Calculated properties

With GGA-PBEsol, we obtain for TiHfPb$_2$O$_6$ (P4/mmm) a formation energy of -2.50 eV atom⁻¹.
Calculations on InSc$_4$N$_5$ (R$\bar{3}$m) (+3% biaxial strain parallel to (0001)) with GGA-PBEsol (remark: doubtful: two programs disagree under PBEsol) yield an E(ε) − E(0) of 28.15 meV/atom.
With SevenNet-l3i5 (machine-learned potential), we obtain for V$_2$CdGeO$_6$ (R3) (remark: without LO-TO splitting) a highest-frequency Γ mode without LO–TO splitting of 674 cm-1.
Calculations on VTaC$_2$ (P4/mmm) with r²SCAN yield a density of states N(E) averaged over approximately E$_F$ ± 0.2 eV of 0.494 states/eV per atom and a mean Fermi speed of 5.336 10⁵ m/s.
With PBE+D3, we obtain for luzonite Ga$_3$AlAs$_4$ a hole effective mass (harmonic mean over directions) of 0.077 mₑ.
With GGA-PBE, we obtain for Ba3ZrTi2O9 (Pmm2) a longest center-to-vertex distance in the Ti coordination polyhedron of 2.059 Å.
Calculations on VAu$_4$O$_4$ (I$\bar{4}$2m) (under uniaxial strain of +3% in the [001] direction, other dimensions fixed) with MACE-MPA-0 (machine-learned potential) yield an E(ε) − E(0) of 3.989 meV/atom and a uniaxial stress σ (positive in tension) of 2.643 GPa.
With WC, we obtain for Mo$_3$NbN$_4$ (P2/m) (cell parameters taken from HfMo$_3$N$_4$) a density of states N(E) averaged over approximately E$_F$ ± 0.2 eV of 0.488 states/eV per atom.
With GGA-PBEsol, we obtain for orthorhombic Fe3B (Pnma) a theoretical bandgap of 0.00 eV.
Calculations on an atomically thin sheet of SnHfS$_4$ with GGA-PBE yield a theoretical bandgap of 0.36 eV.
Calculations on face-centered cubic Au (at 6 gigapascals) with r²SCAN yield a density of states N(E) averaged over approximately E$_F$ ± 0.2 eV of 0.263 states/eV per atom and a mean Fermi speed of 14.31 10⁵ m/s.
With rev-vdW-DF2, we obtain for SnZnO$_3$ (R3m) (+2.4% biaxial strain parallel to (0001)) a theoretical bandgap of 0.00 eV. In the lab, unstrained SnZnO3 (R-3) shows an optical gap of 3.7 eV (at an unstated temperature, by optical absorption).
Calculations on In$_4$Ag$_2$LiNaS$_8$ (C2) (+4.5% biaxial strain parallel to (001)) with GGA-PBEsol yield an electron band mass of 0.16 mₑ.
With r²SCAN, we obtain for AlGaInN$_3$ (Imm2) a hole effective mass (harmonic mean over directions) of 0.434 mₑ.
Calculations on BeLiAs (P6$_3$/mmc) with PET-MAD-S 1.6 (machine-learned potential) yield a mean atomic volume of 15.8 Å³/atom. Experiment gives BeLiAs (P4/nmm) a volume of 14.57 Å³/atom (diffraction).
With PET-OMat-S (machine-learned potential), we obtain for NbSiAs (P4/nmm) an elastic constant C$_{44}$ of 83.94 GPa, a Hill-averaged Poisson ratio of 0.244, a longitudinal acoustic velocity (polycrystalline average) of 6.510 km/s, a polycrystalline shear wave velocity of 3.789 km/s and an elastic Debye temperature θ$_D$ of 492.3 K.
Calculations on W$_3$TaS$_8$ (P$\bar{6}$m2) with PBE+D3(BJ) yield a density of states N(E) averaged over approximately E$_F$ ± 0.4 eV of 0.174 states/eV per atom.
With PET-OMat-S (machine-learned potential), we obtain for inverse perovskite LiSrH3 (Pm-3m) (remark: without LO-TO splitting) a highest-frequency Γ mode without LO–TO splitting of 1074 cm-1.
With GGA-PBE, we obtain for SnTiTe$_4$ (P2/m) ([010] axis strained uniaxially by +1%) a density of states N(E) averaged over approximately E$_F$ ± 0.2 eV of 0.513 states/eV per atom.
Calculations on Zn$_4$MgO$_5$ (R3m) with MACE-MPA-0 (machine-learned potential) (remark: without LO-TO splitting) yield a highest-frequency Γ mode without LO–TO splitting of 548 cm-1.
With HSE06@PBE, we obtain for Zn$_2$MgCdTe$_4$ (Pmm2) ([010] axis strained uniaxially by +1.5%) a theoretical bandgap of 1.81 eV.
Calculations on CsLuC2O6 (C2/c) (at 5 GPa) with PBE+D3(BJ) (remark: doubtful) yield a hole effective mass (harmonic mean over directions) of 3.126 mₑ.
With LDA, we obtain for Pt4Au3 (R3m) (+2% uniaxial strain along [0001]) a density of states N(E) averaged over approximately E$_F$ ± 0.2 eV of 0.893 states/eV per atom and a uniaxial stress σ (positive in tension) of 3.587 GPa.
Calculations on Sr2HfTiO6 (I4/m) (-1.5% biaxial strain in the (001) plane) with vdW-DF2 yield an E(ε) − E(0) of 5.440 meV/atom and a mean in-plane stress σ$_∥$ (positive = tensile) of -4.301 GPa.
With GGA-PBEsol, we obtain for NbV$_2$TiO$_8$ (Pm) (-1% biaxial strain parallel to (010)) a cell parameter a of 6.018 Å, a b-axis lattice constant of 3.895 Å, a unit cell dimension c of 8.480 Å, a ρ of 3.097 g/cm³, a mean nearest-neighbour (NN) spacing of 1.826 Å and a shortest V–neighbor distance in the first coordination shell of 1.742 Å.
With LDA, we obtain for delta2-MoN a density of states N(E) averaged over approximately E$_F$ ± 0.2 eV of 0.482 states/eV per atom and a mean Fermi speed of 6.779 10⁵ m/s.
With r²SCAN, we obtain for Zn3HgS2Se2 (Cm) a formation energy of -0.70 eV atom⁻¹.
With r²SCAN, we obtain for ScBN$_2$ (P$\bar{6}$m2) (cell parameters taken from AlBN$_2$) a density of states N(E) averaged over approximately E$_F$ ± 0.2 eV of 0.394 states/eV per atom and a mean Fermi speed of 2.482 10⁵ m/s.
Calculations on Al$_7$GaN$_8$ (Pm) with GGA-PBE (remark: without LO-TO splitting) yield a highest-frequency Γ mode without LO–TO splitting of 800 cm-1.
With SevenNet-0 (machine-learned potential), we obtain for AlScN$_2$ (P3m1) (at 12 gigapascals) (remark: doubtful: it relaxed to a cell whose proportions differ from the given one's by over 8%) a mean atomic volume of 11.7 Å³/atom.
Calculations on a sheet of InI with r²SCAN yield an electron band mass of 0.22 mₑ.
With LDA, we obtain for Cr$_2$Mo$_2$CN$_3$ (P$\bar{6}$m2) (ordered, space group P$\bar{6}$m2, 20% unlike pairs) (remark: doubtful: it includes the strain energy of another functional's geometry) an E − E(P3m1 ordering) of -0.230 meV/atom.